PET-OMAD-S (machine-learned potential) run on gamma-Sn3N4 finished: heat of formation = 0.04 eV per atom
SCAN run on NiSi2 in Fm-3m, +2% uniaxial strain along [111] finished: average volume per atom = 13.1 Å³ per atom; vs expt.: unstrained NiSi2 (Fm-3m): volume = 13.17 Å³/atom (diffraction)
GGA-PBE run on BaRhAgAs2 in I-4m2, -3% biaxial strain in the (001) plane finished: strain perpendicular to the (001) plane = 5.321 %
GGA-PBE run on ordered Mg0.125Cd0.875O in R3m finished: average volume per atom = 16.3 Å³ per atom
GGA-PBEsol run on MoP in P-6m2 finished: resistivity–mean free path product in the basal plane = 12.46 10⁻¹⁶ Ω m², bulk resistivity × MFP, c direction = 8.951 10⁻¹⁶ Ω m²
GW (G0W0@PBE) run on ordered AlSe0.5S0.5 in P-6m2, biaxially strained by +0.8% in the (0001) plane finished: theoretical lowest direct band-gap energy E_dir = 3.402 eV
PBE+D3(BJ) run on ordered ZnS0.8Se0.2 in R3m, uniaxial strain ∥ [11-20]: -2.25%, transverse dimensions constant finished: theoretical bandgap energy = 1.70 eV
GGA-PBEsol run on TiSe in Pnma, +0.8% [100] uniaxial strain finished: density of states within about 0.2 eV of the Fermi energy = 0.530 states/eV per atom, strain energy = 0.257 meV/atom, applied uniaxial stress (σ > 0 for tension) = 0.744 GPa
r²SCAN run on GaAlAsSb in P3m1, -0.5% [1-100] uniaxial strain finished: average volume per atom = 25.8 Å³ per atom
GGA-PBE run on KSrVO4 in Pnma, +3% biaxial strain in the (100) plane, other dimensions held (remark: doubtful) finished: harmonic mean of the directional hole effective masses = 2.863 m_e
GFN1-xTB (tight binding) run on rock-salt TiN, -0.75% [110] uniaxial strain finished: softest optical mode frequency at q = 0 (negative if unstable) = 283.0 1/cm
GGA-PBE run on arsenopyrite FeAsS, biaxially strained by -2% in the (100) plane finished: electron effective mass m* = 2.39 m_e
GGA-PBE run on LaCo2As2 in I4/mmm, same cell size and shape as LaCo2P2 finished: theoretical bandgap energy = 0.00 eV
LDA run on P2WO6 in Cmce finished: average volume per atom = 13.4 Å³ per atom
HSE06 run on orthorhombic CrVO4 (remark: not the ground state) finished: maximum local spin moment = 2.881 Bohr magnetons; vs expt.: ordered moment = 2.1 μB (CrVO4 type, for Cr, neutron diffraction)
PET-OMat-S (machine-learned potential) run on ZrPdSi2 in Pmc21 finished: bulk modulus K = 130 GPa
PET-OMAD-S (machine-learned potential) run on TiNi in P4/nmm, external pressure of 7.5 GPa finished: average volume per atom = 12.5 Å³ per atom; vs expt.: TiNi (P21/m) at ambient pressure: volume = 13.73 Å³/atom (diffraction)
PET-MAD-S 1.6 (machine-learned potential) run on TaNb3Si3Ge in Pm, +1.2% [001] uniaxial strain (remark: doubtful: it relaxed to a cell whose proportions differ from the given one's by over 8%) finished: average volume per atom = 16.4 Å³ per atom
r²SCAN run on CsLaZr2O6 in Amm2, -3% uniaxial strain along [010] finished: average volume per atom = 14.5 Å³ per atom
PET-OMAD-S (machine-learned potential) run on delafossite CuInO2, biaxially strained by +1.5% in the (11-20) plane finished: softest optical mode frequency at q = 0 (negative if unstable) = 120.0 1/cm
PET-OMat-S (machine-learned potential) run on Y4PdGe8 in Pmm2, at 5 GPa finished: average volume per atom = 19.8 Å³ per atom
SevenNet-l3i5 (machine-learned potential) run on RbKCd2F6 in P4/mmm (remark: without LO-TO splitting) finished: highest-frequency Γ mode without LO–TO splitting = 421 1/cm
r²SCAN run on CaC2-type SrC2 finished: crystallographic density Dx = 3.231 g/cm3, ⟨dNN⟩ = 1.763 Å, unit-cell edge length a = 4.104 Å, c-axis lattice parameter = 6.812 Å, mean Sr-site bond distance (CN = 10) = 2.931 Å; vs expt.: density = 3.2 g/cm³ (tetragonal), a = 4.12, c = 6.69 Å (C11)
GGA-PBEsol run on BiSbS3 in Cc finished: harmonic mean of the directional hole effective masses = 0.650 m_e
GGA-PBEsol run on CuBiTe2 in R3m finished: average volume per atom = 31.4 Å³ per atom
r²SCAN run on NaCl-type BaSe finished: average volume per atom = 36.7 Å³ per atom; vs expt.: volume = 35.94 Å³/atom (diffraction)
GGA-PBE run on MgCd2PAs in P3m1, +3.6% uniaxial strain along [11-20] finished: strain energy = 3.047 meV/atom, applied uniaxial stress (σ > 0 for tension) = 1.244 GPa
PBE+D3(BJ) run on AgP2NbSe6 in C2 finished: heat of formation = -0.19 eV per atom
r2SCAN+rVV10 run on ordered Ge0.125Si0.875C in P3m1, +1% [0001] uniaxial strain finished: electron effective mass m* = 0.35 m_e
GGA-PBEsol run on Co2Ni3Si10 in Immm, biaxially strained by -2% in the (001) plane finished: average volume per atom = 12.4 Å³ per atom
PET-OMAD-S (machine-learned potential) run on ordered In0.5Ga0.5Se in Pmn21 finished: average volume per atom = 24.1 Å³ per atom
GGA-PBE run on NaGdO2 in I41/amd, +3% biaxial strain in the (001) plane finished: softest optical mode frequency at q = 0 (negative if unstable) = 91.64 1/cm